hybrid DFT (HSE06) run on NaLi2Bi (space group R3m) finished: computed energy gap = 0.49 eV
DFT (PBEsol) run on calcium ferrite-type SrIn2O4, (001) in-plane biaxial strain of -0.8% finished: volume = 13.1 Å3/atom; vs lab value: unstrained SrIn2O4 (Pnma): volume 13.10 Å³/atom (diffraction)
DFT (r2SCAN) run on CdCoNiPb (space group F-43m), in the unit cell of CdRhNiPb finished: average nearest-neighbour interatomic distance = 2.785 Å, mean Co-site bond distance (CN = 8) = 2.785 Å
DFT (r2SCAN) run on Mg5CdS2Se2Te2 (space group P1) (remark: without LO-TO splitting) finished: highest-frequency Γ mode without LO–TO splitting = 336 cm⁻¹